At the DFT-PBE level, orthorhombic AgMo in Cmmm (uniaxial strain ε = -1% along [001]) (remark: without LO-TO splitting) shows an ω<sub>max</sub>(Γ) of 201 cm⁻¹. According to DFT-PBE, hcp Sc (remark: without LO-TO splitting) has an ω<sub>max</sub>(Γ) of 228 cm⁻¹. Experimentally, Sc (P63/mmc) has a highest zone-centre phonon of 230.5 cm⁻¹ (inelastic neutron scattering). According to DFT-PBEsol, cubic Al<sub>3</sub>Rh in Pm-3m (remark: without LO-TO splitting) has an ω<sub>max</sub>(Γ) of 367 cm⁻¹. According to DFT-PBEsol, cubic diamond (C) (under biaxial strain of +3% in the (001) plane, other dimensions fixed) (remark: without LO-TO splitting) has an ω<sub>max</sub>(Γ) of 1244 cm⁻¹. Measurements on unstrained C (diamond, Fd-3m) find a highest zone-centre phonon of 1332.3 cm⁻¹ (triply degenerate, only first-order mode, Raman). At the DFT-PBE level, wurtzite MgS in P6<sub>3</sub>mc (remark: without LO-TO splitting) shows an ω<sub>max</sub>(Γ) of 329 cm⁻¹. Experiment gives MgS (Fm-3m) a highest zone-centre phonon of 240 cm⁻¹ (infrared spectroscopy). At the optB88-vdW level, tetragonal ScLa in P4/mmm (+2% (001) biaxial strain) (remark: without LO-TO splitting) shows an ω<sub>max</sub>(Γ) of 154 cm⁻¹. According to RPBE, Mn2PtNi in P4/mmm (remark: not the ground state; doubtful: it relaxed to a cell whose proportions differ from the given one's by over 8%; without LO-TO splitting) has an ω<sub>max</sub>(Γ) of 245 cm⁻¹. According to MACE-MPA-0 (machine-learned potential), cubic AuIn<sub>2</sub>Sb in F-43m (remark: without LO-TO splitting) has an ω<sub>max</sub>(Γ) of 90 cm⁻¹. According to MACE-MPA-0 (machine-learned potential), tetragonal SnCs<sub>2</sub>GeBr<sub>6</sub> in P4/m (remark: without LO-TO splitting) has an ω<sub>max</sub>(Γ) of 172 cm⁻¹. At the SevenNet-l3i5 (machine-learned potential) level, trigonal SiGe<sub>3</sub> in P3m1 (remark: without LO-TO splitting) shows an ω<sub>max</sub>(Γ) of 333 cm⁻¹. According to MACE-MPA-0 (machine-learned potential), cubic Sc<sub>2</sub>ZnO<sub>4</sub> in Fd-3m (remark: without LO-TO splitting) has an ω<sub>max</sub>(Γ) of 603 cm⁻¹. According to PET-OMat-S (machine-learned potential), orthorhombic GeSb<sub>2</sub>S<sub>2</sub>Te<sub>2</sub> in Imm2 (remark: without LO-TO splitting) has an ω<sub>max</sub>(Γ) of 313 cm⁻¹. At the DFT-PBE level, chalcopyrite ZnGeAs<sub>2</sub> (uniaxial ε_[001] = +1.5%, ε<sub>⊥</sub> = 0) (remark: without LO-TO splitting) shows an ω<sub>max</sub>(Γ) of 251 cm⁻¹. In experiments on unstrained ZnGeAs2 (I-42d), the highest zone-centre phonon is 276 cm⁻¹ (room-temperature micro-Raman). At the PET-OMAD-S (machine-learned potential) level, Ba1 P4 Pd4 Sr1 in C2/m (remark: without LO-TO splitting) shows an ω<sub>max</sub>(Γ) of 340 cm⁻¹. According to SevenNet-0 (machine-learned potential), monoclinic V<sub>3</sub>TiO<sub>8</sub> in P2/m (remark: without LO-TO splitting) has an ω<sub>max</sub>(Γ) of 703 cm⁻¹. According to DFT-PBE, K2S in Fm-3m (remark: without LO-TO splitting) has an ω<sub>max</sub>(Γ) of 156 cm⁻¹. At the PET-MAD-S 1.6+D3(BJ) (machine-learned potential) level, monoclinic Br<sub>2</sub>Cl<sub>3</sub>F<sub>3</sub> in Cm (remark: without LO-TO splitting) shows an ω<sub>max</sub>(Γ) of 547 cm⁻¹. At the DFT-PBE level, LaCuOTe in P4/nmm (remark: without LO-TO splitting) shows an ω<sub>max</sub>(Γ) of 391 cm⁻¹. At the DFT-PBE level, rhombohedral ZnHgTe<sub>2</sub> in R3m (+2.4% (11-20) biaxial strain) (remark: without LO-TO splitting) shows an ω<sub>max</sub>(Γ) of 152 cm⁻¹. According to rev-vdW-DF2, trigonal MoWSe<sub>3</sub>Te in P3m1 (+1.6% (0001) biaxial strain) (remark: without LO-TO splitting) has an ω<sub>max</sub>(Γ) of 331 cm⁻¹. At the DFT-r2SCAN level, hexagonal Sc<sub>2</sub>BeP<sub>2</sub>S in P-6m2 (remark: without LO-TO splitting) shows an ω<sub>max</sub>(Γ) of 931 cm⁻¹. According to r2SCAN+rVV10, hexagonal GaInS<sub>2</sub> in P-6m2 (+4.5% (0001) biaxial strain) (remark: without LO-TO splitting) has an ω<sub>max</sub>(Γ) of 311 cm⁻¹. According to DFT-PBEsol, cubic Zn<sub>3</sub>O<sub>4</sub> in Fd-3m (remark: without LO-TO splitting) has an ω<sub>max</sub>(Γ) of 617 cm⁻¹. According to PET-OMAD-S (machine-learned potential), tetragonal WVN in P4/nmm (remark: without LO-TO splitting) has an ω<sub>max</sub>(Γ) of 575 cm⁻¹.